Calculated properties

compound  symmetry  system  theory  remark  calculated band-gap energy [eV]  lab value
bismuth iron oxide BiFeO3  R3c, rhombohedral  under biaxial strain of -1.5% in the (0001) plane, other dimensions fixed  GGA-PBEsol  not the ground state  0.0  -
PdAu2In3  R3m  at 8 GPa  RPBE  -  0.0  -
ordered Hf0.875Zr0.125C  C2/m, monoclinic  -  GGA-PBE  -  0.0  -
ordered Ge0.5Sn0.5O2  Pmn21, orthorhombic  -  DFT-LDA  -  0.8  -
hafnium titanium zirconium oxide HfTi2ZrO8  Pmmm, orthorhombic  -  r2SCAN+rVV10  -  2.5  -
ordered Sc0.5Ga0.5N  P3m1, trigonal  -1% equibiaxial strain in (11-20)  GGA-PBE  -  2.0  -
MgH4O2Cl2  C2/m, monoclinic  [001], [010] shear strain component = +1.12%  r²SCAN  -  6.0  -
AlCo  R-3m  -  GGA-PBEsol  -  0.0  AlCo (Pm-3m): band gap = 0 eV (metallic, no gap)
Bi5SbS9  -  freestanding sheet, strained +2% along both in-plane axes  HSE03  -  1.1  -
TiSiO4  P-6m2, hexagonal  +0.5% axial strain in the [11-20] direction  B3LYP  -  5.7  -
tungsten cobalt silicide WCoSi2  P4/mmm, tetragonal  -  r²SCAN  -  0.0  -
hafnium tin oxide HfSnO4  I41/a, tetragonal  -  GGA-PBEsol  -  3.0  -
Ga3AlO6  R3  -  GGA-PBE  -  3.0  Al0.5Ga1.5O3 (alloy, monoclinic beta, C2/m): band gap = 5.15 eV (film, XPS energy loss onset)
potassium silver bromide KAgBr2  P-3m1, trigonal  -  r²SCAN  -  2.8  -
ordered Sn0.125Si0.875  Amm2, orthorhombic  -2% equibiaxial strain in (001)  GFN1-xTB (tight binding)  -  0.0  -
molybdenum telluride MoTe2  -  freestanding sheet, in-plane uniaxial ε = +1.6%, ⊥ shortest lattice translation  GGA-PBE  -  1.0  -
ordered GaP0.2As0.8  I-4, tetragonal  -1.5% equibiaxial strain in (001)  PBE+D3(BJ)  -  0.5  unstrained GaP0.2As0.8 (alloy, F-43m): band gap = 1.65 eV (300 K, direct, electroreflectance)
silver gallium aluminum oxide Ag2GaAlO4  C2/m, monoclinic  -  RPBE  -  0.2  -
defect chalcopyrite CdIn2Te4  I-4  -  HSE  -  1.6  band gap = 1.15 eV (indirect)
aluminum tantalum oxide AlTaO4  C2/c, monoclinic  +2.25% equibiaxial strain in (001)  rev-vdW-DF2  -  3.4  -
CoAuAl6  P-6m2  -  GGA-PBE  -  0.0  -
lithium thorium nitride Li2ThN2  P-3, trigonal  pressurized to 6 GPa  WC  -  2.1  -
ε-CoSi  -  +2% [001] uniaxial strain, lateral dimensions fixed  TASK  -  0.0  -
RbSn2P3O12  R-3  -  LAK  -  4.8  -